First-principles data

Calculations on tetragonal Al2BiLaO6 (P42/mcm, #132) with LDA yield a computed band gap of 2.9 eV.

With PBE, we obtain for tetragonal C2Fe5Ga (I4/mcm, #140) a volume of 10 Å³/atom.

With revPBE, we obtain for tetragonal Al2O6SrTi (P4/mmm, #123) (on the lattice of BaAl2TiO6) a computed smallest direct gap of 0.815 eV.

Calculations on cubic CuMo6Pt (Pm-3, #200) with MACE-MPA-0 (machine-learned potential) yield a shear modulus (Hill average) of 81.65 GPa, a Young's modulus (Hill average) of 224.4 GPa, an elastic constant C11 of 466.4 GPa, an elastic constant C12 of 212.1 GPa, an elastic constant C44 of 60.23 GPa and a Poisson's ratio (Hill average) of 0.374.

Calculations on rhombohedral FeO3Sc (R32, #155) with MACE-MPA-0 (machine-learned potential) (remark: not the ground state) yield a bulk modulus of 173 GPa.

In the lab, unstrained SeZn (P63mc) shows a volume of 22.39 Å³/atom (diffraction). Calculations on wurtzite SeZn (-1.2% biaxial strain in the (10-10) plane) with PBEsol+D3 yield a volume of 22 Å³/atom.

Calculations on rhombohedral HgSeTeZn (R3m, #160) (-2% biaxial strain in the (10-10) plane) with PET-MAD-S 1.6 (machine-learned potential) yield an energy relative to the unstrained cell of 5.589 meV/atom and a mean in-plane stress, positive in tension of -1.584 GPa.

With PBE+D4, we obtain for Ga4TeSe2S (P3m1) (P3m1 order with 12% unlike pairs) a mean electron effective mass of 0.12 m_e.

Calculations on BaCaTi2O6 (Imm2) (-1% uniaxial strain along [100]) with rigid-ion Morse (force field) (remark: doubtful) yield an energy relative to the unstrained cell of 0.976 meV/atom and a uniaxial stress, positive in tension of -2.582 GPa.

Calculations on rhombohedral GaInSeTe (R3m, #160) (-3% biaxial strain in the (0001) plane, other dimensions held) with SevenNet-0+D3(BJ) (machine-learned potential) yield an energy relative to the unstrained cell of 10.79 meV/atom and a mean in-plane stress, positive in tension of -2.068 GPa.

Calculations on TiO2 (P6422) (-2% biaxial strain in the (0001) plane) with PBEsol yield a strain normal to the (0001) plane of 2.606 %.

Calculations on Mn3Co6Ga2Sn (P-3m1) (-3.6% uniaxial strain along [0001]) with PBEsol yield a net magnetic moment of 1.1 μB/atom.

Calculations on cubic GeTi2 (Fd-3m, #227) with WC yield a density of states within about 0.4 eV of the Fermi level of 0.969 states/eV per atom.

With PET-OMAD-S (machine-learned potential), we obtain for tetragonal Be2CLi2Te (P4mm, #99) (remark: doubtful: it includes the strain energy of another functional's geometry) a formation energy of -0.1 eV/atom.

Calculations on orthorhombic HfNTi (Cmmm, #65) with LDA yield a density of states within about 0.2 eV of the Fermi level of 0.465 states/eV per atom.

Calculations on W2SSe3 (P3m1) (+1% uniaxial strain along [1-100], other dimensions held) with PBE+D3(BJ) yield a mean distance to the nearest neighbour of 2.494 Å, a shortest distance from W to its first shell of neighbours of 2.420 Å and a longest distance from W to its first shell of neighbours of 2.543 Å.

With PBE0, we obtain for orthorhombic Ba2O9SrTi3 (Pmm2, #25) (+2% uniaxial strain along [010], other dimensions held) a computed smallest direct gap of 4.497 eV.

In the lab, unstrained MoN (P63mc) shows a volume of 10.01 Å³/atom (diffraction). Calculations on NiAs-type MoN (P63/mmc, #194) (-4.5% uniaxial strain along [0001]) with PET-OMAD-S (machine-learned potential) yield a volume of 10 Å³/atom.

In experiments on AgCl (Fm-3m), the band gap is 3.25 eV. Calculations on rock-salt AgCl (Fm-3m) with B3LYP yield a computed band gap of 2.7 eV.

With PBEsol, we obtain for trigonal Hf2O9Sr3Zr (P-3m1, #164) (remark: doubtful) a hole mass (harmonic mean over directions) of 1.219 m_e.

Calculations on vacancy-ordered double perovskite Rb2ZrCl6 (Fm-3m) with r2SCAN yield a computed smallest direct gap of 4.020 eV.

With r2SCAN, we obtain for AgBr6Cs2Sb double perovskite (Fm-3m, #225) (-3% biaxial strain in the (001) plane, other dimensions held) a computed smallest direct gap of 2.135 eV.

Calculations on monoclinic RhRu2 (C2/c, #15) (+2.4% uniaxial strain along [001]) with PW91 yield a computed band gap of 0.0 eV.

With optB88-vdW, we obtain for NiCu2Al (P2/m) (+3.6% biaxial strain in the (010) plane) a volume of 13 Å³/atom.

Calculations on cubic AgGaInPt (F-43m, #216) with PBEsol yield a mean Fermi velocity of 7.792 10⁵ m/s.

With r2SCAN, we obtain for orthorhombic Ga4MnO8Sr (Imm2, #44) a net magnetic moment of 0.4 μB/atom.

Calculations on trigonal LuO3Sc (P3m1, #156) (+0.8% biaxial strain in the (0001) plane) with PBEsol yield a strain normal to the (0001) plane of -0.923 %.

With revPBE, we obtain for a 2D sheet of Fe2PSbSe6 (+6% biaxial strain in its plane) a density of states within about 0.2 eV of the Fermi level of 0.593 states/eV per atom, a spin polarisation near the Fermi level of -86.11 % and a largest spin moment on one atom of 0.941 μB.

With MACE-MPA-0 (machine-learned potential), we obtain for cassiterite (O2Sn) (-2% biaxial strain in the (001) plane) an energy relative to the unstrained cell of 8.533 meV/atom and a mean in-plane stress, positive in tension of -5.602 GPa.

Calculations on trigonal ordered CdS0.5Se0.5 (P3m1, #156) (-3.6% biaxial strain in the (0001) plane, other dimensions held) with Stillinger-Weber (force field) yield an energy relative to the unstrained cell of 31.64 meV/atom and a mean in-plane stress, positive in tension of -5.685 GPa.

With PBE+D3(BJ), we obtain for trigonal HfS2SnTe2 (P3m1, #156) a lattice constant a of 3.793 Å, a lattice constant c of 12.68 Å, a density of 6.481 g/cm³, a mean distance to the nearest neighbour of 2.690 Å, a shortest distance from Hf to its first shell of neighbours of 2.540 Å and a longest distance from Hf to its first shell of neighbours of 2.540 Å.

In the lab, IK (Fm-3m) at ambient pressure shows a volume of 43.78 Å³/atom (diffraction). With PET-MAD-S 1.6 (machine-learned potential), we obtain for B1 IK (at 6 GPa) a volume of 34 Å³/atom.